Computed values

[GGA-PBEsol] TiSe2, sheet: work function = 5.3 eV
[PET-OMAD-S (machine-learned potential)] SiGe (space group P63/mmc): bulk modulus = 77 GPa
[r²SCAN] PbSrF4 (space group R-3m) (remark: doubtful: it includes the strain energy of another functional's geometry): formation energy = -3.4 eV/atom
[r²SCAN] WTaC₂ (space group P4/mmm, No. 123): lowest optical phonon at the zone centre (negative if imaginary) = 112.3 cm⁻¹
[GGA-PBEsol] TeSe (space group C2, No. 5): volume = 28 Å³/atom
[HSEsol] Zr₃SnPb₂O₉ (space group P3̄m1, No. 164): computed band gap = 3.2 eV
[r²SCAN] Ga₂Ag₂TeSe₃ (space group Fmm2, No. 42) (remark: without LO-TO splitting): highest zone-center phonon = 256 cm-1
[GGA-PBEsol] SiC (space group Cm): density of states within about 0.2 eV of the Fermi level = 0.225 states/eV per atom
[GFN1-xTB (tight binding)] CaGa4O7 (space group C2/c), +1% biaxial strain in the (001) plane: volume = 13 Å³/atom [lab value: unstrained CaGa4O7 (C2/c): volume = 13.36 Å³/atom (diffraction)]
[GGA-PBE] RuTiCa₂O₆ (space group I4/m, No. 87), on the lattice of Sr2TiRuO6: density of states at the Fermi level = 0.271 states/eV per atom, spin polarisation near the Fermi level = -100 %, largest spin moment on one atom = 1.393 μB
[r²SCAN] ZnMgO₂ (space group P3m1, No. 156), -3% uniaxial strain along [0001]: computed band gap = 2.3 eV [lab value: Mg0.5Zn0.5O (alloy): band gap = 4.5 eV (film)]
[GGA-PBE] WTe2, sheet: ionization potential = 4.7 eV